Computed values

Formula  Symmetry  Case  Theory  Remark  Result  experiment
SnSe  I4/m  Bi substituting for Sn, 1 in 12  r2SCAN  -  substitutional energy 1.04 eV  -
Ba4Cu3O6Se  Im-3m  Vac_O^× defect, 28 atoms per supercell, pure elements as reference  r2SCAN  -  E_f 2.80 eV  -
BiO3Sr  R3  -  MACE-MPA-0+D3(BJ) (machine-learned potential)  -  bulk modulus B 86 GPa  -
CsCl-type AlPd  -  Ga_Pd defect, 1 out of 16  TM  doubtful: it includes the strain energy of another functional's geometry  substitutional energy 1.73 eV  -
G-phase Al16Ni7Ti6  -  Vac_Ti^× defect, 29-atom simulation cell  r2SCAN  -  mean outward displacement of first-shell atoms from the defect site -0.015 Å; maximum atomic displacement in the host lattice 0.258 Å  -
O4Pb3  Pbam  -  HSEsol  -  calculated largest gap near EF 1.860 eV; calculated E_gap (HOMO-LUMO) 1.860 eV  O4Pb3 (P42/mbc): band gap = 2.1 eV (powder, optical)
LaNi8P2  C2/m  neutral Ni vacancy (next to 9 Ni and 1 P), 33-atom cell, from the pure elements  optB88-vdW  doubtful: it includes the strain energy of another functional's geometry  E_f 1.46 eV  -
LaIrCoSi2  I-4m2  -  r2SCAN  -  a 4.036 Å; unit-cell edge length c 10.39 Å  -
OSc2Zr  Cmmm  -  PBEsol  -  mean atomic volume 17.0 Å3/atom  -
GaMgPd2Sr(100)  I-4m2  6.3 Å slab  mBEEF  -  electron work function 3.68 eV  -
Se3V2(100)  P-1  12.3 Å slab  HSEsol  not the ground state  largest local magnetic moment (spin contribution) 2.103 μB  -
Sr2CdO3  P-3m1  (10-10) surface, 12.3 Å film  r²SCAN+rVV10  -  ionization energy 3.97 eV  -